compound  symmetry  case  method  result  experiment
Cs2SiAs2  Ibam  -  HSE06  calculated Eg 1.78 eV  -
BaS2  C2/c  -  HSE06  calculated Eg 2.71 eV  BaS2 (C2/c): band gap 2.7 eV (film, 295 K, optical transmission)
(210) CsCl-type OsSi surface  -  -  LDA  surface energy per unit area 2.55 J/m²  -
In2BiTe  P4/mmm  -  r2SCAN+rVV10  minimum site-exchange energy of two unlike atoms 0.00 eV  -
(100) ordered Sc0.5Al0.5N surface  Pmc21  -  r²SCAN  surface energy per unit area 1.85 J/m²  -
TaNiB2  Pnma  -  r²SCAN  magnetic moment 0.00 μB per atom  -
As2TeSe6  C2/m  -  r2SCAN+D4  heat of formation 0.01 eV atom⁻¹  -
(331) Hf6Ni8Be15 surface  Fm-3m  NM calculation  r²SCAN  surface energy per unit area 2.59 J/m²  -
K2Zn2O3  P21/c  -  r²SCAN  mean atomic volume 14.8 Å³/atom  -
K2CuF4  Cmce  -  r2SCAN+U+rVV10  bulk modulus K 49 GPa  K2CuF4 (tetragonal): bulk modulus 37.63 GPa (298 K, adiabatic, Hill average of measured single-crystal constants, Brillouin scattering)
AgZn2BO4  I-42m  -  r²SCAN  mean atomic volume 10.4 Å³/atom  -
As3TeSe2  P-3m1  -  r2SCAN+D4  mean atomic volume 24.4 Å³/atom  -